Computed values

| formula | space group | case | method | remark | result | experiment |
|---|---|---|---|---|---|---|
| TiVO4 | P-42_1m, No. 113 | uniaxial [110] strain of -3% | DFT-PBEsol | - | volume 9.9 Å³ per atom | - |
| ordered Sn0.125Si0.875C | Pm, No. 6 | - | SevenNet-0 (machine-learned potential) | - | shear modulus (Hill average) 112.3 GPa; Young's modulus (Hill average) 283.9 GPa; Poisson's ratio (Hill average) 0.264; Vickers hardness (empirical estimate) 16.96 GPa; longitudinal speed of sound in a polycrystal 9.596 km/s; transverse speed of sound in a polycrystal 5.435 km/s | - |
| Ta4WNbC6 | P3m1 | - | DFT-PBE | - | volume 11.1 Å³ per atom | - |
| ordered In0.4Ga0.4Al0.2P | C2, No. 5 | ordered variant in Imm2 | PET-OMat-S+D3(BJ) (machine-learned potential) | - | volume 22.2 Å³ per atom | - |
| ordered Zr0.25Ti0.75O2 | Immm, No. 71 | -1% biaxial strain parallel to (001) | GFN1-xTB (tight binding) | - | volume 9.6 Å³ per atom | - |
| ordered Mg0.875Zn0.125O | Cmmm, No. 65 | - | DFT-r2SCAN | - | volume 9.3 Å³ per atom | - |
| rock-salt CrN | Fm-3m | - | WC | not the ground state | net magnetic moment 0.99 μB per atom | - |
| VCr2AlO6 | R3, No. 146 | - | DFT-PBE | not the ground state | lowest optical phonon at the zone centre (negative if imaginary) 232.7 cm⁻¹ | - |
| VHI | P6_3/mmc, No. 194 | - | MACE-MPA-0 (machine-learned potential) | - | elastic constant C44 1.78 GPa | - |
| D022-TiGa3 | - | -0.8% biaxial strain parallel to (100) | DFT-PBEsol | doubtful | mean in-plane stress, positive in tension -1.857 GPa | - |
| HfMoN2 | P-6m2, No. 187 | +1% biaxial strain parallel to (0001) | DFT-r2SCAN | - | density of states within about 0.2 eV of the Fermi level 0.578 states/eV per atom; energy relative to the unstrained cell 3.161 meV/atom; mean in-plane stress, positive in tension 4.841 GPa | - |
| PtPd2NiGe4 | Pm | -0.75% biaxial strain in the (001) plane | PET-OMat-S (machine-learned potential) | - | energy relative to the unstrained cell 0.973 meV/atom; mean in-plane stress, positive in tension -1.298 GPa | - |
| CsLiCoF4 | P4/mmm | - | DFT-HSE06 | - | largest spin moment on one atom 2.592 μB | - |
| MgCdZnO3 | P3m1, No. 156 | -3% biaxial strain parallel to (0001) | DFT-PBEsol | - | lattice constant a 3.006 Å; lattice constant c 7.879 Å; density 6.735 g/cm³; mean distance to the nearest neighbour 2.137 Å; shortest distance from Mg to its first shell of neighbours 2.086 Å; longest distance from Mg to its first shell of neighbours 2.102 Å | - |
| VAs | P6_3/mmc, No. 194 | - | DFT-PBE | - | resistivity times mean free path, ρλ (along c) 17.26 10⁻¹⁶ Ω m² | - |
| trigonal Te | P3_221, No. 154 | uniaxial [11-20] strain of +1.6% | r²SCAN+D3(BJ)-ATM | - | lowest optical phonon at the zone centre (negative if imaginary) 86.08 cm⁻¹ | - |
| Ba2TiSnO6 | Fm-3m, No. 225 | +1.6% biaxial strain parallel to (001) | DFT-r2SCAN | - | calculated smallest direct gap 3.187 eV | - |
| FeCoO2 | P2/m, No. 10 | -0.75% biaxial strain parallel to (100) | DFT-PBEsol | - | volume 8.9 Å³ per atom | - |
| ordered KNaSi0.25Ge0.75As2 | C2, No. 5 | -1.2% biaxial strain parallel to (001) | DFT-PBE | - | volume 28.6 Å³ per atom | - |
| ZrN | P63/mmc | +0.5% uniaxial strain along [0001] | rev-vdW-DF2 | - | density of states within about 0.2 eV of the Fermi level 0.276 states/eV per atom; energy relative to the unstrained cell 0.504 meV/atom; uniaxial stress, positive in tension 2.359 GPa | - |
| ordered Sc0.5Al0.5N | C2/m, No. 12 | - | DFT-r2SCAN | - | mean electronic relative permittivity 7.088 | - |
| ordered In0.5Ga0.5N | P-4m2, No. 115 | - | DFT (LDA) | - | formation energy -0.61 eV per atom | - |
| ordered Ba0.5Sr0.5Hf0.5Ti0.5O3 | P4_2/mmc, No. 131 | - | DFT-HSE06 | doubtful: it includes the strain energy of another functional's geometry | energy relative to the F-43m order 9.395 meV/atom | - |
| Ti3AlC2 MAX phase | - | - | DFT-PBE | - | volume 12.8 Å³ per atom | - |
| Ca2In | Pnma | - | PW91 | - | calculated band gap 0.00 eV | - |
| wurtzite CuCl | P6_3mc, No. 186 | - | GW (G0W0 from PBE) | - | calculated smallest direct gap 1.673 eV | CuCl (F-43m): band gap = 3.42 eV (single crystal, direct) |
| wurtzite MgO | - | - | rigid-ion Morse (force field) | - | volume 12.1 Å³ per atom | MgO (Fm-3m): volume = 9.31 Å³/atom (296 K, diffraction) |
| ordered W0.5Mo0.5S2 | P-3m1, No. 164 | - | vdW-DF2 | - | formation energy -1.06 eV per atom | - |
| ordered YSc0.5In0.5N2 | P2/m, No. 10 | - | PET-MAD-S 1.6 (machine-learned potential) | - | lowest optical phonon at the zone centre (negative if imaginary) 108.9 cm⁻¹ | - |
| Sc3CoB2C2 | Imm2, No. 44 | - | PET-OMat-S (machine-learned potential) | - | volume 12.0 Å³ per atom | - |
| MoV3Se8 | C2/m, No. 12 | -0.8% biaxial strain parallel to (001) | DFT-PBEsol | - | longest distance from Se to its first shell of neighbours 2.490 Å; strain normal to the (001) plane 0.324 % | - |
| ordered Cd0.5Hg0.5Se0.5Te0.5 | P3m1, No. 156 | - | revPBE+D3(BJ) | doubtful | shear modulus (Hill average) 8.68 GPa; Young's modulus (Hill average) 24.48 GPa; elastic constant C11 58.19 GPa; elastic constant C12 42.85 GPa; elastic constant C13 33.58 GPa; elastic constant C33 71.26 GPa | - |